Simulation summary

monoclinic TaNb3AsP3 (Cm, #8), under biaxial strain of -1.5% in the (001) plane by TPSS => N(E) within ~0.2 eV of E_F 0.135 states/eV per atom
C13H11Br2N2Sb (Cm), at 8 GPa by BEEF-vdW (remark: doubtful: the cell isn't fully relaxed) => volume per atom 9.6 Å3/atom; vs measured: C13H11Br2N2Sb (Cm) at ambient pressure: volume 12.23 Å³/atom (120 K, diffraction)
trigonal NbWCo10 (P312, #149), external pressure of 3 GPa by r2SCAN => net magnetization 1.15 μB per atom
Ag4SnTe4 (I-42m) by r2SCAN => volume per atom 30.3 Å3/atom
orthorhombic GeH3Br (Cmc2_1, #36) by PBEsol+D3(BJ) => reciprocal of the direction-averaged inverse hole effective mass 0.856 m_0
monoclinic Zr2PtCo (P2_1/m, #11) by MACE-MPA-0 (machine-learned potential) => formation enthalpy -0.71 eV atom⁻¹
tetragonal BeCN2 (I-42d, #122), under biaxial strain of +0.75% in the (001) plane by r2SCAN => volume per atom 9.5 Å3/atom
Ge7Si (P-4m2), +2% uniaxial strain along [100], other dimensions held by LDA => strain energy E_s 3.862 meV atom⁻¹, uniaxial stress σ (positive in tension) 2.626 GPa
rhombohedral Na2ScInCl6 (R3, #146) by r2SCAN => calculated bandgap energy 2.78 eV
rhombohedral Cd3HgS2Se2 (R3m, #160), under biaxial strain of -0.8% in the (11-20) plane by HSE06 => lattice parameter a 4.242 angstrom, c 41.46 angstrom, volumetric mass density 5.813 g/cm³, mean NN distance 2.584 angstrom, shortest bond length from Cd to its first coordination sphere 2.543 angstrom, distance from cadmium to the furthest atom in its first coordination sphere 2.655 angstrom
Pd2HfGe2 (I4/mmm) by LDA (remark: doubtful: it includes the strain energy of another functional's geometry) => formation enthalpy -0.47 eV atom⁻¹
triclinic Ti2FePtNi4Pd4 (P1, #1), fixed Mn2FePtNi4Pd4 cell by PBEsol => N(E) within ~0.4 eV of E_F 0.628 states/eV per atom, spin polarization around the Fermi energy -30.87 %, maximum site-projected spin moment 3.231 Bohr magnetons
V2Te9 (C2/c) by HSE06+D3(BJ) => calculated direct band gap 0.890 eV
tetragonal Rh4CuZnGa2 (P4/mmm, #123) by MS2 => N(E) within ~0.2 eV of E_F 0.544 states/eV per atom
orthorhombic Ba2SrCdTe4 (Imma, #74), Imma chemical order, 62% hetero-pairs by LDA (remark: doubtful: it includes the strain energy of another functional's geometry) => energy relative to the P2/m ordering 12.56 meV atom⁻¹
MgSn3Zn2O6 (Cmm2) by r2SCAN+D3(BJ) => lattice parameter a 5.446 angstrom, unit-cell parameter b 16.34 angstrom, c 4.669 angstrom, volumetric mass density 4.854 g/cm³, mean NN distance 2.034 angstrom